Calculated properties

With MACE-MPA-0 (machine-learned potential), we obtain for LiCa₂InO₄ (P4/mmm) a volume of 13.7 Å³/atom.
Calculations on TiMn₂Ir₅B₂ (P4/mbm) with DFT (PBE) yield a volume of 13.2 Å³/atom.
Calculations on TaNb4P5 (P-6m2) (-1% biaxial strain in the (0001) plane) with PET-MAD-S 1.6 (machine-learned potential) yield a volume of 15.7 Å³/atom.
When YSb (Fm-3m) is measured, the volume is 29.28 Å³/atom (diffraction). With LAK, we obtain for rock-salt yttrium antimonide (Fm3̄m) a volume of 31.1 Å³/atom.
With PET-OMat-S+D3(BJ) (machine-learned potential), we obtain for ordered WS₁.₅Se₀.₅ (Pmm2) a volume of 18.2 Å³/atom.
Calculations on Zr₃C₂ (P6₃/mmc) with DFT (PBEsol) yield a volume of 15.5 Å³/atom.
With r2SCAN+D3(BJ)-ATM, we obtain for MgLa6Al (P4/mmm) a volume of 31.7 Å³/atom.
Calculations on YSc6InN8 (Cmmm) (+1.5% biaxial strain in the (001) plane) with vdW-DF-cx yield a volume of 12.2 Å³/atom.
Calculations on WRuO₄ (P4̄2₁m) (+2% biaxial strain in the (001) plane) with PET-OMat-S (machine-learned potential) yield a volume of 11.6 Å³/atom.
Measurements on unstrained LiNbO3 (R3c) find a volume of 10.55 Å³/atom (diffraction). Calculations on ferroelectric lithium niobate (-0.8% uniaxial strain along [0001]) with DFT (PBEsol) yield a volume of 10.5 Å³/atom.
With DFT-LDA, we obtain for In₄BAs₂Sb₃ (R3m) a volume of 28.2 Å³/atom.
Calculations on NiPd₃ (Pm3̄m) with SevenNet-0 (machine-learned potential) yield a volume of 14.4 Å³/atom.